Relaxed structures from a DFT study of Si on Ba's site in BaTiO3 (R3m)

They can include metastable forms and reference structures, such as a clean host or a free molecule. Learned potentials proposed many of the starting structures, and made any amorphous part.

A periodic cell (Ba25O78SiTi26, charge +1, atomic moments summing to 0.6 μB), relaxed in r2SCAN:
130
Lattice="-2.8399 11.4772 -4.6628 -8.5196 -1.6396 -9.3255 -5.6797 6.5584 9.3255" pbc="T T T"
O -9.961 4.098 -11.551
O -9.93 9.01 -11.538
Ti -11.37 9.839 -10.647
Ba -8.545 8.192 -9.3
O -8.573 3.185 -9.206
O -9.978 5.738 -9.205
O -11.37 8.161 -9.207
O -12.835 10.688 -9.208
O -9.93 10.669 -9.217
O -7.119 10.665 -9.226
O -14.222 13.107 -9.212
Ti -11.38 6.571 -8.228
Ti -8.612 11.484 -8.217
Ti -8.357 1.665 -8.134
Ba -8.528 4.922 -6.967
Ba -11.391 9.843 -6.983
Ba -5.711 9.818 -6.956
O -8.52 -0.007 -6.856
O -10.002 2.449 -6.905
O -7.122 2.447 -6.909
O -11.375 4.887 -6.879
O -5.702 4.879 -6.871
O -12.826 7.392 -6.867
O -9.932 7.397 -6.877
O -7.144 7.399 -6.871
O -8.54 9.819 -6.882
O -12.775 12.321 -6.878
O -9.974 12.31 -6.889
Ti -11.368 3.27 -5.907
Ti -8.553 8.197 -5.895
Ti -11.433 13.134 -5.865
Ti -5.619 3.328 -5.831
Ba -8.55 1.649 -4.63
O -9.943 4.119 -4.558
O -4.295 4.097 -4.56
Ba -5.706 6.547 -4.643
Ba -11.38 6.57 -4.643
Ba -14.211 11.499 -4.642
Ba -8.581 11.463 -4.619
O -5.391 11.495 -4.589
O -15.601 13.913 -4.571
O -12.812 13.953 -4.557
O -5.709 1.605 -4.545
O -7.162 4.115 -4.545
O -8.535 6.553 -4.544
O -12.776 9.04 -4.543
O -9.976 9.039 -4.547
O -4.3 8.967 -4.544
O -7.057 9.104 -4.541
O -11.371 11.459 -4.545
O -9.909 13.973 -4.54
Ti -8.584 4.935 -3.556
Ti -11.384 9.828 -3.551
Ti -14.322 14.824 -3.609
Ti -2.821 4.976 -3.549
Ti -5.631 9.688 -3.469
Ba -11.399 3.298 -2.295
Ba -5.793 3.317 -2.321
O -12.746 5.771 -2.256
Ba -14.194 8.225 -2.301
Ba -8.548 8.193 -2.301
Ba -2.833 8.219 -2.317
Ba -11.417 13.13 -2.308
Ba -5.693 13.123 -2.266
O -4.26 0.826 -2.229
O -8.546 3.263 -2.21
O -2.863 3.268 -2.229
O -9.973 5.758 -2.225
O -7.083 5.777 -2.2
O -4.312 5.761 -2.207
O -11.37 8.187 -2.22
O -5.687 8.219 -2.239
O -12.823 10.667 -2.208
O -9.92 10.69 -2.219
O -7.125 10.72 -2.245
O -4.261 10.655 -2.191
O -14.226 13.068 -2.205
O -8.532 13.123 -2.235
O -12.75 15.613 -2.202
Ti -3.127 1.799 -1.208
Ti -11.436 6.539 -1.227
Ti -5.695 6.498 -1.171
Ti -14.209 11.502 -1.223
Ti -8.52 11.485 -1.237
Si -1.019 0.585 -0.351
Ba -8.575 4.936 0.031
Ba -11.343 9.864 0.016
Ba -5.687 9.852 0.039
Ba -8.543 14.764 0.045
O -1.289 2.196 0.072
O -4.246 2.45 0.083
O -11.335 4.907 0.091
O -5.689 4.918 0.102
Ba -2.847 4.957 0.054
O -12.746 7.431 0.109
O -9.9 7.414 0.132
O -7.118 7.408 0.122
O -4.251 7.392 0.112
O -8.519 9.834 0.108
O -12.782 12.299 0.12
O -9.983 12.327 0.113
O -7.1 12.329 0.107
O -11.376 14.736 0.113
Ti -8.527 8.215 1.094
Ti -11.357 13.139 1.108
Ti -5.707 13.135 1.104
Ti -5.821 3.335 1.229
Ba -11.377 6.552 2.337
O -7.091 4.107 2.418
O -4.257 4.113 2.432
Ba -5.7 6.584 2.378
Ba -8.524 11.519 2.352
O -9.948 13.955 2.444
O -8.535 16.358 2.413
O -8.521 6.536 2.465
O -9.982 9.037 2.463
O -7.098 9.047 2.465
O -5.701 11.456 2.454
O -7.145 13.961 2.452
Ti -5.701 9.852 3.439
Ti -8.537 14.839 3.439
Ti -8.623 4.974 3.498
Ba -8.535 8.212 4.678
O -7.102 5.78 4.823
O -4.304 5.757 4.771
O -5.726 8.176 4.821
O -7.154 10.678 4.787
O -8.545 13.075 4.788
Ti -5.654 6.542 5.774
O -6.998 7.316 7.331

A periodic cell (Ba11O36SiTi12, charge +2), relaxed in r2SCAN with forces of up to 0.17 eV/Å left:
60
Lattice="-5.6797 6.5584 -4.6628 2.8399 8.198 4.6628 5.6797 6.5584 -4.6628" pbc="T T T"
O -2.732 9.885 -6.995
Ba 0.023 9.888 -6.992
O 1.486 12.291 -6.936
O 0.058 14.776 -6.914
O -1.354 12.317 -6.841
Ti 0.055 13.113 -6.024
Ti 2.779 8.289 -5.844
Ba 2.852 11.491 -4.678
Ba 0.02 16.42 -4.669
O 1.656 19.226 -4.681
Ba 0.026 6.545 -4.65
O -2.754 6.565 -4.65
O -4.184 9.045 -4.633
O -1.326 9.039 -4.579
O 1.503 8.955 -4.61
O 4.308 9.094 -4.586
O 0.09 11.417 -4.569
Ba -2.817 11.491 -4.64
O 1.491 13.992 -4.598
O 2.867 16.475 -4.606
O -1.403 13.957 -4.542
Ti 5.677 9.739 -3.62
Ti -0.016 9.858 -3.565
Ti 2.734 14.736 -3.47
Ti 2.771 4.866 -3.373
Ba 5.503 12.976 -2.492
O -2.745 3.211 -2.279
Ba 0.018 3.271 -2.303
O -1.335 5.755 -2.277
O 1.516 5.768 -2.335
Ba -2.83 8.175 -2.347
Ba 2.905 8.179 -2.339
O -1.389 10.712 -2.287
Ba -0.002 13.128 -2.318
O 2.842 13.125 -2.31
O 1.52 15.593 -2.303
O -1.272 15.658 -2.317
O 0.067 8.174 -2.247
O 1.476 10.66 -2.239
O 4.238 10.66 -2.244
O -4.157 10.762 -2.222
O 4.412 15.552 -2.241
Ti -0.089 6.604 -1.208
Ti -2.767 11.347 -1.163
Ti 2.804 11.444 -1.226
Ti -0.088 16.31 -1.131
Si 7.494 14.144 -0.842
O 0.063 4.868 0.05
O -1.373 7.382 -0.001
Ba 0.029 9.815 0.024
O 4.414 12.372 0.046
O 6.137 14.719 -0.005
O 2.847 9.855 0.11
O -1.277 12.255 0.074
O 1.475 12.328 0.058
O 1.507 7.404 0.156
Ti -0.024 13.124 1.042
Ti 2.916 8.217 1.051
O 2.832 6.807 2.7
O 1.635 8.856 2.709

A periodic cell (Ba11O36SiTi12), relaxed in r2SCAN with forces of up to 0.21 eV/Å left:
60
Lattice="-5.6797 6.5584 -4.6628 2.8399 8.198 4.6628 5.6797 6.5584 -4.6628" pbc="T T T"
Ba 0.025 9.838 -6.956
O -2.862 9.804 -6.913
O 2.848 9.857 -6.918
O -1.453 12.296 -6.88
O 1.41 12.29 -6.856
O 0.011 14.781 -6.864
O 1.483 17.319 -6.892
Ti 0.029 13.119 -5.992
Ti -2.741 8.27 -5.842
O 2.775 6.542 -4.6
Ba 0.008 6.552 -4.646
O -1.483 8.922 -4.6
O 1.372 9.024 -4.561
O 4.235 9.073 -4.588
O -0.032 11.408 -4.574
Ba -2.825 11.482 -4.632
Ba 2.855 11.478 -4.649
O 1.457 13.942 -4.579
O 4.243 13.957 -4.565
Ba 0.032 16.394 -4.639
O 2.837 16.375 -4.588
O -1.431 13.97 -4.535
O 1.36 18.824 -4.544
Ti 5.664 9.759 -3.619
Ti 2.864 14.725 -3.567
Ti 0.114 9.864 -3.482
Ba -2.863 8.171 -2.35
Ba 0.085 13.079 -2.372
Ba 0.013 3.275 -2.311
O -1.42 5.789 -2.293
Ba 2.877 8.181 -2.337
O 1.406 10.638 -2.282
Ba 5.74 13.116 -2.299
O 1.381 5.756 -2.244
O 0.001 8.175 -2.225
O -1.455 10.69 -2.243
O 4.228 10.676 -2.228
O 2.86 13.101 -2.248
O 1.355 15.572 -2.249
O 4.27 15.603 -2.238
O -2.662 13.293 -1.964
Ti -0.011 6.508 -1.258
Ti -2.802 11.427 -1.163
Ti 2.965 11.515 -1.166
Ti 5.742 16.299 -1.204
Si -2.182 14.671 -0.65
O -0.392 14.66 -0.086
Ba 0.017 9.789 0.007
O 1.408 2.555 0.091
O -0.028 4.907 0.078
O 1.48 7.347 0.141
O 2.851 9.826 0.09
O 1.362 12.342 0.076
O 4.244 12.294 0.058
O -1.393 12.179 0.151
Ti 2.857 8.201 1.066
Ti -0.05 12.974 1.15
Ti 5.824 13.175 1.105
O 1.34 9.063 2.358
O 4.107 9.002 2.573

A periodic cell (Ba11O36SiTi12, charge +1, atomic moments summing to 0.6 μB), relaxed in r2SCAN with forces of up to 0.22 eV/Å left:
60
Lattice="-5.6797 6.5584 -4.6628 2.8399 8.198 4.6628 5.6797 6.5584 -4.6628" pbc="T T T"
O -2.851 9.747 -6.888
O 2.9 9.773 -6.922
O -1.422 12.258 -6.934
O 1.442 12.253 -6.947
O -0.002 14.711 -6.895
Ti -0.052 13.106 -6.01
Ti 2.666 8.279 -5.839
O 1.429 8.989 -4.66
Ba 2.804 11.485 -4.652
O 1.41 18.794 -4.656
O 2.806 6.51 -4.6
O -1.465 9.014 -4.573
O -0.011 11.407 -4.61
O 1.455 13.92 -4.608
O 4.252 13.912 -4.626
O 2.846 16.339 -4.612
O 4.293 8.805 -4.541
Ti 2.821 14.736 -3.64
Ti -0.153 9.887 -3.527
Ti 5.652 9.988 -3.38
Ba -2.889 8.187 -2.363
O -4.251 10.583 -2.382
Ba 0.002 13.097 -2.365
O -1.279 15.483 -2.397
O -1.406 5.751 -2.289
O 1.41 5.772 -2.255
O 0.008 8.163 -2.268
Ba 2.806 8.201 -2.318
O -1.392 10.624 -2.296
O 4.294 10.634 -2.313
O 1.471 10.651 -2.275
O -2.808 13.006 -2.315
O 2.875 13.072 -2.27
Ba 5.718 13.175 -2.309
O 1.459 15.567 -2.275
O 4.372 15.561 -2.307
Ba 2.8 18.05 -2.349
Ti -0.042 6.585 -1.268
Ti -0.007 16.313 -1.334
Ti 2.727 11.541 -1.198
Ti -2.819 11.643 -1.126
Si -0.289 1.061 -0.39
O 1.064 2.067 -0.147
O -0.011 4.818 0.044
Ba 2.803 4.926 -0.034
O 4.231 7.336 0.014
Ba -0.009 9.836 -0.009
Ba 5.684 9.841 -0.01
O -1.399 12.239 0.033
O 1.436 12.274 0.001
O 0.053 14.681 0.047
Ba 2.82 14.758 -0.012
O 1.428 7.429 0.148
O 2.847 9.79 0.098
O 4.312 12.306 0.061
Ti 5.698 13.183 1.045
Ti 2.917 8.183 1.067
Ti -0.127 13.215 1.093
Ba 2.871 11.61 2.225
O 1.799 9.047 2.764

A periodic cell (Ba11O36SiTi12, charge +2), relaxed in HSE06 with forces of up to 0.12 eV/Å left:
60
Lattice="-5.6797 6.5584 -4.6628 2.8399 8.198 4.6628 5.6797 6.5584 -4.6628" pbc="T T T"
Ba 0.016 9.854 -6.88
O -1.432 12.312 -6.904
O 1.405 12.301 -6.854
O 2.941 9.747 -6.807
O -2.884 9.793 -6.832
O 0.019 14.785 -6.809
Ti 0.027 13.123 -6.044
Ti -2.719 8.323 -5.744
O 4.737 8.058 -4.877
Ba -0.002 6.576 -4.67
Ba -2.804 11.498 -4.681
Ba 2.835 11.481 -4.661
O 1.632 8.947 -4.601
O -1.376 8.996 -4.6
O 0.004 11.417 -4.566
Ba 0.017 16.375 -4.58
O 2.838 16.465 -4.621
O -2.831 6.511 -4.536
O -1.456 13.931 -4.483
O 1.477 13.97 -4.541
O 4.222 13.974 -4.537
O 1.357 18.71 -4.472
O -4.086 9.109 -4.43
Ti 2.841 14.622 -3.524
Ti 5.993 9.855 -3.433
Ti -0.043 10.063 -3.364
Ba 2.929 8.163 -2.476
Ba 0.005 3.386 -2.347
O 1.366 5.752 -2.279
Ba -2.794 8.199 -2.269
O 1.355 10.68 -2.291
O 4.143 10.653 -2.288
O -1.437 10.767 -2.292
O 7.099 10.754 -2.255
O 2.829 13.129 -2.267
Ba 5.683 13.072 -2.35
Ba -0.047 13.222 -2.253
O 4.265 15.606 -2.258
O -1.413 5.778 -2.233
O 0.004 8.168 -2.221
O 1.293 15.605 -2.222
Ti 0.02 6.591 -1.331
Ti 2.952 11.491 -1.226
Ti 5.553 16.403 -1.222
Ti -2.818 11.51 -0.851
O 2.804 9.783 -0.062
O 1.45 7.278 0.025
Ba -0.015 9.876 0.034
O 4.216 12.2 0.024
O 5.593 14.531 0.018
O -0.079 4.695 0.101
O 1.336 12.34 0.114
O -1.413 12.203 0.154
Ti 2.773 8.231 0.816
Ti 5.75 13.144 1.09
Ti 0.018 13.211 1.079
O 1.414 8.931 2.191
O 3.952 9.122 2.661
O 2.693 7.001 3.042
Si 2.548 8.621 3.394

A periodic cell (Ba11O36SiTi12, charge +1, net moment 1 μB), relaxed in HSE06 with forces of up to 0.18 eV/Å left:
60
Lattice="-5.6797 6.5584 -4.6628 2.8399 8.198 4.6628 5.6797 6.5584 -4.6628" pbc="T T T"
O -2.815 9.853 -6.966
Ba -0.091 9.876 -7.016
O 1.429 17.171 -6.976
O 2.833 9.803 -6.935
O -1.349 12.286 -6.878
O 1.469 12.274 -6.915
O 0.047 14.73 -6.886
Ti 0.055 13.099 -6.063
Ti 2.567 8.347 -5.917
Si 4.673 7.115 -5.04
Ba -2.82 11.499 -4.656
Ba 2.844 11.5 -4.651
O 1.467 18.747 -4.673
O -2.782 6.55 -4.622
Ba -0.039 6.532 -4.645
O 3.164 6.532 -4.618
O 4.425 8.721 -4.626
O -1.326 9.021 -4.582
O 1.491 8.97 -4.621
O -4.169 9.052 -4.612
O 0.047 11.415 -4.581
O 1.488 13.923 -4.571
O 4.311 13.889 -4.617
O 2.876 16.299 -4.571
Ti 2.731 14.8 -3.56
Ti -0.13 9.919 -3.523
Ti 5.893 9.854 -3.507
Ti 2.743 4.817 -3.39
Ba -0.005 13.102 -2.364
Ba -0.033 3.296 -2.334
O 1.512 5.723 -2.329
Ba -2.835 8.199 -2.331
Ba 2.849 8.188 -2.312
O -1.352 10.602 -2.311
O -2.817 13.022 -2.278
Ba 5.65 13.087 -2.33
O -1.326 15.61 -2.258
O 1.437 15.566 -2.284
O 4.298 15.555 -2.259
O -1.342 5.76 -2.232
O 0.051 8.123 -2.229
O 1.481 10.648 -2.227
O 4.219 10.63 -2.243
O 2.855 13.045 -2.225
Ti 2.839 11.447 -1.296
Ti -0.113 6.631 -1.197
Ti -0.1 16.282 -1.177
Ti -2.884 11.664 -1.114
Ba -0.011 9.838 -0.034
Ba 5.67 9.824 -0.006
O -1.382 12.257 0.041
O -0.006 4.774 0.089
O 1.465 7.39 0.133
O 4.229 7.41 0.099
O 1.353 12.335 0.116
O 4.344 12.356 0.093
O 2.815 9.8 0.154
Ti -0.08 13.151 0.997
Ti 2.871 8.163 1.05
O 1.552 8.925 2.642

A periodic cell (Ba11O36SiTi12), relaxed in HSE06 with forces of up to 0.10 eV/Å left:
60
Lattice="-5.6797 6.5584 -4.6628 2.8399 8.198 4.6628 5.6797 6.5584 -4.6628" pbc="T T T"
O -2.806 9.856 -6.965
O 1.441 17.168 -6.962
O 2.837 9.788 -6.918
O 1.476 12.275 -6.9
O 0.048 14.743 -6.858
O -1.369 12.276 -6.846
Ti 0.047 13.094 -6.069
Ti 2.648 8.294 -5.89
Si 4.821 7.023 -4.977
Ba -2.817 11.499 -4.66
Ba 2.851 11.479 -4.663
O 1.44 18.725 -4.663
O -2.77 6.548 -4.632
O 3.112 6.545 -4.599
O 4.407 8.78 -4.605
O -1.325 9.022 -4.584
O 1.497 8.969 -4.607
O -4.171 9.08 -4.603
O 0.053 11.417 -4.576
O 1.486 13.923 -4.568
O 4.293 13.896 -4.602
O 2.873 16.296 -4.57
Ti 5.854 9.816 -3.564
Ti 2.764 14.778 -3.582
Ti -0.114 9.91 -3.538
Ti 2.752 4.848 -3.432
Ba -0.025 13.105 -2.372
Ba 2.782 18.062 -2.355
Ba -0.043 3.284 -2.333
O 1.496 5.736 -2.312
Ba -2.83 8.2 -2.348
Ba 2.861 8.188 -2.325
O -1.349 10.6 -2.314
O -2.83 13.004 -2.303
Ba 5.658 13.104 -2.319
O -1.313 15.626 -2.288
O 1.426 15.575 -2.274
O -1.337 5.766 -2.226
O 0.047 8.125 -2.227
O 1.469 10.654 -2.232
O 4.201 10.651 -2.228
O 2.843 13.058 -2.225
O 4.302 15.557 -2.244
Ti 2.82 11.455 -1.293
Ti -0.093 6.618 -1.214
Ti -2.929 11.635 -1.157
Ti -0.077 16.295 -1.223
Ba -0.014 9.838 -0.018
Ba 5.67 9.819 -0.019
O -1.375 12.24 0.033
Ba 2.81 14.741 0.008
O 0 4.79 0.095
O 1.452 7.396 0.138
O 4.21 7.421 0.116
O 1.356 12.335 0.108
O 4.335 12.361 0.098
O 2.808 9.816 0.152
Ti -0.099 13.144 0.98
Ti 2.847 8.183 1.062
O 1.506 8.958 2.639

A periodic cell (Ba11O36SiTi12, charge -1, net moment 1 μB), relaxed in HSE06 with forces of up to 0.16 eV/Å left:
60
Lattice="-5.6797 6.5584 -4.6628 2.8399 8.198 4.6628 5.6797 6.5584 -4.6628" pbc="T T T"
O 2.85 9.784 -6.915
O 1.463 12.257 -6.896
O 1.432 17.195 -6.936
O -1.366 12.292 -6.848
O 0.041 14.747 -6.844
Ti 0.046 13.105 -6.052
Si 4.823 7.047 -4.981
Ba 2.85 11.479 -4.658
O 1.45 18.756 -4.66
O -2.76 6.472 -4.572
O 3.116 6.583 -4.621
O 4.393 8.797 -4.606
O -1.355 8.997 -4.618
O 1.476 8.961 -4.622
O 0.041 11.402 -4.577
O 1.483 13.903 -4.589
O 2.885 16.306 -4.608
O -4.225 9.105 -4.543
Ti 2.718 14.807 -3.552
Ti 5.834 9.841 -3.536
Ti -0.129 9.898 -3.536
Ti 2.751 4.855 -3.421
Ba 2.784 18.071 -2.359
Ba -0.028 3.273 -2.327
O 2.868 3.357 -2.337
O 1.486 5.755 -2.316
Ba -2.854 8.188 -2.337
Ba 2.853 8.189 -2.318
O -1.355 10.581 -2.334
O -2.811 12.993 -2.301
Ba -0.03 13.12 -2.348
Ba 5.667 13.115 -2.327
O 1.508 15.525 -2.339
O 4.317 15.548 -2.269
O -1.339 15.595 -2.34
O -1.336 5.742 -2.234
O 0.037 8.13 -2.246
O 1.46 10.644 -2.245
O 4.197 10.648 -2.216
O 2.853 13.044 -2.246
Ti 2.803 11.465 -1.283
Ti -0.1 6.616 -1.198
Ti -0.087 16.321 -1.171
Ti 5.485 16.483 -1.229
Ti -2.923 11.635 -1.129
Ba 2.841 4.958 0.004
O -1.358 7.327 0.031
Ba -0.008 9.828 -0.012
Ba 5.66 9.839 -0.005
O -1.366 12.217 0.042
Ba 2.814 14.724 0.01
O -0.013 4.825 0.097
O 1.468 7.406 0.136
O 4.231 7.401 0.096
O 2.815 9.802 0.132
O 1.399 12.285 0.097
O 4.33 12.38 0.083
Ti -0.076 13.132 1.006
Ti 2.903 8.2 1.085
O 1.52 8.967 2.633

A periodic cell (Ba11O36SiTi12, charge +2), relaxed in DD-RSH-CAM:
60
Lattice="-5.6797 6.5584 -4.6628 2.8399 8.198 4.6628 5.6797 6.5584 -4.6628" pbc="T T T"
Ba 0.019 9.847 -6.852
O -1.432 12.317 -6.899
O 2.962 9.72 -6.822
O -2.902 9.787 -6.811
O 1.404 12.306 -6.845
O 0.017 14.786 -6.818
Ti 0.02 13.117 -6.05
Ti -2.718 8.329 -5.707
O 4.687 8.008 -4.947
Ba -2.801 11.507 -4.683
Ba 2.834 11.483 -4.666
O 1.679 8.923 -4.636
O -1.383 9.01 -4.59
O 0.005 11.422 -4.564
O 4.234 13.973 -4.556
Ba 0.026 16.364 -4.557
O 2.846 16.474 -4.6
O -2.828 6.525 -4.532
O -1.468 13.949 -4.498
O 1.495 13.987 -4.531
O -4.097 9.109 -4.414
O 1.359 18.687 -4.434
Ti 2.867 14.632 -3.528
Ti 6.015 9.875 -3.39
Ti -0.064 10.085 -3.342
Ba 2.94 8.164 -2.508
Ba 5.673 13.073 -2.358
Ba 0.004 3.383 -2.325
O 1.358 5.749 -2.284
Ba -2.8 8.209 -2.252
O 1.365 10.689 -2.302
O 4.156 10.661 -2.28
O -1.409 10.77 -2.29
O 2.845 13.131 -2.277
Ba -0.045 13.24 -2.265
O 4.276 15.583 -2.272
O -1.413 5.783 -2.239
O 0.003 8.176 -2.244
O 7.113 10.765 -2.233
O 1.281 15.616 -2.192
Ti 0.018 6.619 -1.344
Ti 2.952 11.49 -1.237
Ti 5.58 16.387 -1.236
Ti -2.846 11.553 -0.796
O 2.792 9.803 -0.091
O 1.451 7.295 -0.028
Ba -0.03 9.903 0.032
O 4.212 12.189 0.031
O 5.581 14.494 0.029
Ba 2.846 14.775 -0.017
O -0.069 4.683 0.128
O 1.328 12.364 0.109
O -1.415 12.212 0.175
Ti 2.758 8.258 0.766
Ti 5.717 13.129 1.105
Ti 0.025 13.228 1.081
O 1.429 8.866 2.147
O 3.926 9.088 2.639
O 2.675 6.961 3.1
Si 2.54 8.581 3.362

A periodic cell (Ba11O36SiTi12, charge +1, net moment 1 μB), relaxed in DD-RSH-CAM with forces of up to 0.11 eV/Å left:
60
Lattice="-5.6797 6.5584 -4.6628 2.8399 8.198 4.6628 5.6797 6.5584 -4.6628" pbc="T T T"
O -2.814 9.856 -6.968
Ba -0.098 9.876 -7.014
O 1.434 17.163 -6.98
O 2.816 9.798 -6.934
O -1.342 12.288 -6.87
O 1.469 12.28 -6.92
O 0.057 14.726 -6.882
Ti 0.06 13.096 -6.068
Ti 2.56 8.347 -5.925
Si 4.652 7.123 -5.041
Ba -2.806 11.5 -4.655
Ba 2.85 11.503 -4.656
O 1.469 18.739 -4.678
O -2.789 6.548 -4.63
Ba -0.046 6.527 -4.641
O 3.162 6.533 -4.61
O 4.428 8.718 -4.619
O -1.32 9.02 -4.579
O 1.492 8.968 -4.623
O -4.16 9.051 -4.61
O 0.053 11.411 -4.581
O 1.498 13.926 -4.572
O 2.874 16.293 -4.566
Ti 2.74 14.799 -3.564
Ti 5.912 9.835 -3.515
Ti -0.126 9.919 -3.532
Ti 2.745 4.816 -3.393
Ba -0.003 13.099 -2.381
Ba -0.041 3.301 -2.338
O 1.524 5.722 -2.324
Ba -2.817 8.204 -2.329
Ba 2.854 8.188 -2.305
O -1.343 10.605 -2.319
O -2.822 13.021 -2.284
Ba 5.652 13.081 -2.328
O -1.325 15.616 -2.259
O 1.428 15.562 -2.286
O 4.289 15.56 -2.254
O -1.33 5.77 -2.221
O 0.056 8.119 -2.224
O 1.482 10.649 -2.231
O 4.208 10.637 -2.226
O 2.853 13.04 -2.22
Ti 2.835 11.444 -1.301
Ti -0.105 6.634 -1.198
Ti -0.096 16.279 -1.188
Ti -2.89 11.667 -1.127
Ba -0.008 9.839 -0.04
Ba 5.668 9.823 -0.011
O -1.393 12.258 0.029
O 0 4.758 0.103
O -1.363 7.331 0.05
O 1.466 7.39 0.138
O 4.216 7.422 0.109
O 1.331 12.344 0.121
O 4.347 12.361 0.103
O 2.809 9.801 0.16
Ti -0.101 13.151 0.985
Ti 2.867 8.168 1.052
O 1.532 8.933 2.655

A periodic cell (Ba11O36SiTi12), relaxed in DD-RSH-CAM with forces of up to 0.17 eV/Å left:
60
Lattice="-5.6797 6.5584 -4.6628 2.8399 8.198 4.6628 5.6797 6.5584 -4.6628" pbc="T T T"
O -2.807 9.861 -6.966
O 1.446 17.166 -6.958
O 2.823 9.783 -6.922
O 1.482 12.271 -6.918
O 0.057 14.739 -6.856
O -1.348 12.283 -6.839
Ti 0.07 13.092 -6.083
Ti 2.635 8.298 -5.896
Si 4.809 7.032 -4.976
Ba -2.815 11.499 -4.659
Ba 2.856 11.469 -4.664
O 1.443 18.722 -4.676
O -2.774 6.548 -4.637
O 3.12 6.551 -4.596
O 4.415 8.771 -4.6
O -1.313 9.025 -4.583
O 1.496 8.967 -4.611
O -4.163 9.077 -4.61
O 0.058 11.416 -4.584
O 1.495 13.919 -4.566
O 4.299 13.895 -4.6
O 2.874 16.281 -4.565
Ti 5.884 9.8 -3.568
Ti 2.773 14.769 -3.583
Ti -0.105 9.916 -3.543
Ti 2.757 4.852 -3.422
Ba -2.825 8.206 -2.352
Ba -0.027 13.103 -2.379
Ba 2.772 18.055 -2.362
Ba -0.054 3.285 -2.335
O 1.507 5.732 -2.304
Ba 2.863 8.188 -2.335
O -1.341 10.596 -2.328
O -2.842 12.997 -2.306
Ba 5.65 13.097 -2.318
O -1.314 15.635 -2.295
O 1.418 15.578 -2.28
O -1.318 5.777 -2.209
O 0.049 8.122 -2.217
O 1.471 10.656 -2.226
O 4.187 10.657 -2.202
O 2.84 13.053 -2.217
O 4.292 15.558 -2.243
Ti 2.818 11.452 -1.291
Ti -0.08 6.624 -1.211
Ti -2.93 11.641 -1.158
Ti -0.072 16.289 -1.238
Ba -0.021 9.847 -0.023
Ba 5.664 9.824 -0.022
O -1.383 12.244 0.025
Ba 2.808 14.741 0.009
O 0 4.772 0.109
O 1.448 7.405 0.14
O 4.193 7.431 0.12
O 1.338 12.341 0.12
O 4.34 12.377 0.119
O 2.787 9.808 0.158
Ti -0.117 13.154 0.96
Ti 2.843 8.181 1.066
O 1.482 8.966 2.658

A periodic cell (Ba11O36SiTi12, charge -1, net moment 1 μB), relaxed in DD-RSH-CAM with forces of up to 0.23 eV/Å left:
60
Lattice="-5.6797 6.5584 -4.6628 2.8399 8.198 4.6628 5.6797 6.5584 -4.6628" pbc="T T T"
O 2.832 9.778 -6.906
O 1.465 12.257 -6.896
O 1.435 17.188 -6.942
O -1.362 12.298 -6.843
O 0.048 14.746 -6.842
Ti 0.052 13.105 -6.062
Ti 2.632 8.284 -5.888
Si 4.801 7.068 -4.978
Ba 2.851 11.484 -4.661
O 1.453 18.747 -4.672
O -2.758 6.452 -4.567
O 3.111 6.597 -4.619
O 4.392 8.802 -4.596
O -1.348 9 -4.612
O 1.473 8.961 -4.624
O 0.042 11.395 -4.576
O 1.493 13.898 -4.593
O 2.885 16.294 -4.605
O -4.225 9.123 -4.534
Ti 2.722 14.805 -3.555
Ti 5.846 9.837 -3.535
Ti -0.122 9.898 -3.541
Ti 2.745 4.863 -3.42
O 2.873 3.378 -2.357
Ba -0.029 13.121 -2.355
O 1.517 15.506 -2.357
O -1.354 15.593 -2.364
Ba 2.772 18.069 -2.362
Ba -0.029 3.277 -2.328
O 1.501 5.757 -2.32
Ba -2.843 8.191 -2.339
Ba 2.851 8.189 -2.311
O -1.342 10.576 -2.345
O -2.815 12.987 -2.304
Ba 5.669 13.11 -2.329
O 4.313 15.551 -2.262
O -1.319 5.749 -2.216
O 0.039 8.124 -2.244
O 1.467 10.647 -2.245
O 4.189 10.649 -2.206
O 2.851 13.034 -2.241
Ti 2.802 11.459 -1.285
Ti -0.095 6.628 -1.187
Ti -0.089 16.326 -1.175
Ti -2.929 11.636 -1.135
Ba 2.85 4.961 0.007
O -1.348 7.322 0.028
Ba -0.007 9.825 -0.02
Ba 5.669 9.838 -0.001
O -1.373 12.208 0.031
Ba 2.796 14.719 0.013
O -0.007 4.812 0.108
O 1.471 7.406 0.143
O 4.226 7.408 0.1
O 2.814 9.803 0.134
O 1.383 12.285 0.101
O 4.337 12.386 0.085
Ti -0.091 13.118 1
Ti 2.916 8.205 1.089
O 1.493 8.985 2.651
